First-principles data

Q: What does r2SCAN meta-GGA give for orthorhombic Hg₄MgSTe₄ in Imm2 (-3% uniaxial deformation along [001], cell otherwise fixed)?
A: The ⟨d_NN⟩ is 2.715 angstrom, the shortest Hg nearest-neighbour distance is 2.628 angstrom and the maximum first-shell bond length around mercury is 2.819 angstrom.

Task: estimate the MVS result for BaSrHf3S8 in Cm.
Answer: hole effective mass (harmonic mean over directions) 1.729 mₑ

Task: estimate the GGA-PBEsol result for cubic GeSnV₆ in Pm3̄.
Answer: lowest zone-centre optic mode frequency (negative when imaginary) 119.6 cm^-1

Q: What does GGA-PBEsol give for tetragonal Al₂BaSi₂ in I4/mmm?
A: The density is 3.873 g cm⁻³, the ⟨d_NN⟩ is 2.718 angstrom, the unit-cell edge length a is 4.259 angstrom, the c is 11.70 angstrom and the Al-site bond length averaged over the 4 nearest neighbours is 2.555 angstrom.

Q: What does GGA-PBEsol give for CdIn2GeO6 in R3 (remark: doubtful)?
A: The hole effective mass (harmonic mean over directions) is 1.944 mₑ.

Task: estimate the r2SCAN meta-GGA result for fluorite-type PtGa2 in Fm-3m.
Answer: unit-cell edge length a 5.933 angstrom, density 10.64 g cm⁻³, ⟨d_NN⟩ 2.569 angstrom, shortest Pt nearest-neighbour distance 2.569 angstrom and maximum first-shell bond length around platinum 2.569 angstrom
As measured, PtGa2 (Fm-3m) has a = 5.91 Å (C1 (fluorite or antifluorite type)).

Task: estimate the GGA-PBEsol result for Nb2WC2 in R3m.
Answer: bulk modulus K 293 GPa

Q: What does PET-OMat-S (machine-learned potential) give for trigonal Cd₃Mn₃S₂Se₄ in P3̄m1 (remark: not the ground state)?
A: The bulk modulus K is 61 GPa.

Q: What does GGA-PBEsol give for orthorhombic ClCsI₄Rb₄ in Immm?
A: The average ε_∞ is 2.812 and the directionally averaged long-wavelength refractive index is 1.677.

Task: estimate the r2SCAN meta-GGA result for orthorhombic B₂HfNb in Amm2.
Answer: volume 12 Å^3/atom

Q: What does GGA-PBEsol give for monoclinic CdMgSSe₂Zn in Cc?
A: The calculated energy gap is 1.6 eV.

Task: estimate the GGA-PBEsol result for L12 TiAl3 in Pm-3m (-0.5% biaxial strain in the (001) plane).
Answer: volume 15 Å^3/atom

Q: What does r2SCAN meta-GGA give for rhombohedral Hf₂IrMn₃ in R3̄m (remark: not the ground state)?
A: The unit-cell edge length a is 5.143 angstrom, the c is 12.63 angstrom, the density is 12.29 g cm⁻³, the ⟨d_NN⟩ is 2.720 angstrom, the shortest Mn nearest-neighbour distance is 2.572 angstrom and the maximum first-shell bond length around manganese is 3.025 angstrom.

Task: estimate the PET-OMAD-S (machine-learned potential) result for orthorhombic B₄Cr in Immm (-1.6% equibiaxial strain in (001)) (remark: without LO-TO splitting).
Answer: highest-frequency Γ mode without LO–TO splitting 947 cm^-1

Task: estimate the r2SCAN-L result for trigonal Al₃Pt₂ in P3̄m1.
Answer: E_form -1.0 eV/atom
When Al3Pt2 (P-3m1) is measured, the formation enthalpy is -475 kJ/mol (quoted from the de Boer and Pretorius compilations).

Task: estimate the vdW-DF3-opt1 result for tetragonal HfPd₂Zr₃ in P4mm.
Answer: E_form -0.5 eV/atom